* trigonal GeSi₁₄C (space group #156), +1.6% uniaxial strain along [11-20]: GGA-PBE electronic density of states near the Fermi level (within about 0.4 eV) 0.069 states/eV per atom
* monoclinic InGe₂TaTe₈ (space group #8), +0.75% uniaxial strain along [010]: rev-vdW-DF2 electronic density of states near the Fermi level (within about 0.4 eV) 0.360 states/eV per atom, elastic strain energy 0.120 meV per atom, uniaxial stress (tension positive) 0.398 GPa
* monoclinic MoReS₃Se (space group #6): r²SCAN electronic density of states near the Fermi level (within about 0.4 eV) 0.397 states/eV per atom
* hexagonal Ta₄Ru₂C₃N₃ (space group #189): r²SCAN (remark: doubtful) electronic density of states near the Fermi level (within about 0.4 eV) 0.538 states/eV per atom
* hexagonal Ti₃MoS₈ (space group #187): PBE+D3(BJ) (remark: doubtful) electronic density of states near the Fermi level (within about 0.4 eV) 0.270 states/eV per atom
* orthorhombic MoFeNi₂ (space group #47): GGA-PBEsol electronic density of states near the Fermi level (within about 0.4 eV) 0.986 states/eV per atom, largest on-site spin moment 2.253 Bohr magnetons
* orthorhombic CdCrO₂ (space group #65): GGA-PBE electronic density of states near the Fermi level (within about 0.4 eV) 0.239 states/eV per atom, spin polarisation near the Fermi level -23.81 %
* monoclinic ScRh₆C₂S₂ (space group #6), +1% biaxial strain in the (100) plane: PW91 electronic density of states near the Fermi level (within about 0.4 eV) 0.590 states/eV per atom
* monoclinic Pt₇PdGeSi₇ (space group #6), +2% biaxial strain in the (001) plane: GGA-PBEsol electronic density of states near the Fermi level (within about 0.4 eV) 0.251 states/eV per atom, elastic strain energy 9.788 meV per atom, average in-plane normal stress (+ tensile, − compressive) 4.976 GPa
* trigonal ZrTa₅C₆ (space group #164), -1% uniaxial strain along [11-20]: GGA-PBEsol electronic density of states near the Fermi level (within about 0.4 eV) 0.295 states/eV per atom, elastic strain energy 1.816 meV per atom, uniaxial stress (tension positive) -5.155 GPa
* simple cubic Sb: PBEsol+D3(BJ) electronic density of states near the Fermi level (within about 0.4 eV) 0.488 states/eV per atom
* trigonal Sc₅RuN₆ (space group #164): GGA-PBEsol electronic density of states near the Fermi level (within about 0.4 eV) 0.282 states/eV per atom
* CsPd2F5 (space group Imma), +0.75% biaxial strain in the (001) plane: GGA-PBE electronic density of states near the Fermi level (within about 0.4 eV) 0.552 states/eV per atom, elastic strain energy 0.317 meV per atom, average in-plane normal stress (+ tensile, − compressive) 0.416 GPa
* orthorhombic W₂MoVS₈ (space group #25), -3% biaxial strain in the (010) plane, other dimensions held: PBE+D3(BJ) electronic density of states near the Fermi level (within about 0.4 eV) 0.246 states/eV per atom, elastic strain energy 29.71 meV per atom, average in-plane normal stress (+ tensile, − compressive) -9.623 GPa
* orthorhombic Ta₆NbC₇ (space group #71), -2% biaxial strain in the (010) plane: GGA-PBEsol electronic density of states near the Fermi level (within about 0.4 eV) 0.305 states/eV per atom, elastic strain energy 26.13 meV per atom, average in-plane normal stress (+ tensile, − compressive) -20.13 GPa
* ZrOs2 (space group P63/mmc): GGA-PBEsol electronic density of states near the Fermi level (within about 0.4 eV) 0.892 states/eV per atom
* TaSiC2 (space group P3m1), at 6 GPa: LAK electronic density of states near the Fermi level (within about 0.4 eV) 0.265 states/eV per atom
* monoclinic Ga₄As₂N₃Sb₃ (space group #8): r²SCAN (remark: doubtful) electronic density of states near the Fermi level (within about 0.4 eV) 0.213 states/eV per atom
* hexagonal SnFe₃Ge₂ (space group #187), no spin: GGA-PBEsol (remark: doubtful) electronic density of states near the Fermi level (within about 0.4 eV) 1.673 states/eV per atom
* hP12-WB₂ (space group #194): GGA-PBEsol electronic density of states near the Fermi level (within about 0.4 eV) 0.268 states/eV per atom, G_Hill 232.1 GPa, Hill Young's modulus E_H 566.5 GPa, elastic modulus C11 609.4 GPa, elastic modulus C12 160.9 GPa, elastic modulus C13 200.1 GPa
* MnRh2NiAl4 (space group Cmmm): RPBE electronic density of states near the Fermi level (within about 0.4 eV) 0.446 states/eV per atom, spin polarisation near the Fermi level -26.65 %, largest on-site spin moment 1.246 Bohr magnetons
* tetragonal Sc₂CuGa₈ (space group #123), on the lattice of Lu2CuGa8: r²SCAN electronic density of states near the Fermi level (within about 0.4 eV) 0.368 states/eV per atom
* trigonal Ti₂Mo₂SeTe₇ (space group #156), -0.8% biaxial strain in the (0001) plane: rev-vdW-DF2 electronic density of states near the Fermi level (within about 0.4 eV) 0.490 states/eV per atom, elastic strain energy 1.258 meV per atom, average in-plane normal stress (+ tensile, − compressive) -0.924 GPa
* monoclinic GeCSe₄ (space group #12), on the lattice of SnCSe4: GGA-PBEsol electronic density of states near the Fermi level (within about 0.4 eV) 0.385 states/eV per atom
* NiSb3 (space group Im-3), -1.5% biaxial strain in the (110) plane: r²SCAN electronic density of states near the Fermi level (within about 0.4 eV) 0.496 states/eV per atom, elastic strain energy 4.863 meV per atom, average in-plane normal stress (+ tensile, − compressive) -2.171 GPa
* orthorhombic TaTi₂IrO₈ (space group #47): BLYP electronic density of states near the Fermi level (within about 0.4 eV) 0.299 states/eV per atom
* tetragonal PdNiAuZn (space group #131): GGA-PBE (remark: doubtful: the cells may differ in a second way, such as a distortion that only some of them made, so their differences needn't come from the stated change) electronic density of states near the Fermi level (within about 0.4 eV) 0.756 states/eV per atom, energy relative to the F4̄3m ordering -17.73 meV per atom
* cubic MnTe (space group #225), no spin: GGA-PBEsol electronic density of states near the Fermi level (within about 0.4 eV) 2.501 states/eV per atom, E − E_FM (FM-initialized reference) 1197 meV per Mn atom
* trigonal TiMo₃Fe₈ (space group #156), -1% uniaxial strain along [0001]: GGA-PBE electronic density of states near the Fermi level (within about 0.4 eV) 1.374 states/eV per atom
* monoclinic MnZnPI (space group #8), +2.25% biaxial strain in the (010) plane: BLYP electronic density of states near the Fermi level (within about 0.4 eV) 0.219 states/eV per atom, largest on-site spin moment 4.256 Bohr magnetons
* cubic Co (space group #225), spins ferromagnetic: PW91 electronic density of states near the Fermi level (within about 0.4 eV) 1.208 states/eV per atom, spin polarisation near the Fermi level -63.30 %, largest on-site spin moment 1.617 Bohr magnetons; vs lab value: Co (cubic close-packed (fcc), nanocrystalline, Fm-3m): ordered moment = 1.8 μB (film, 21.6 nm, for Co, 300 K, SQUID magnetometry)
* Li13Sn5 (space group P-3m1): GGA-PBE electronic density of states near the Fermi level (within about 0.4 eV) 0.188 states/eV per atom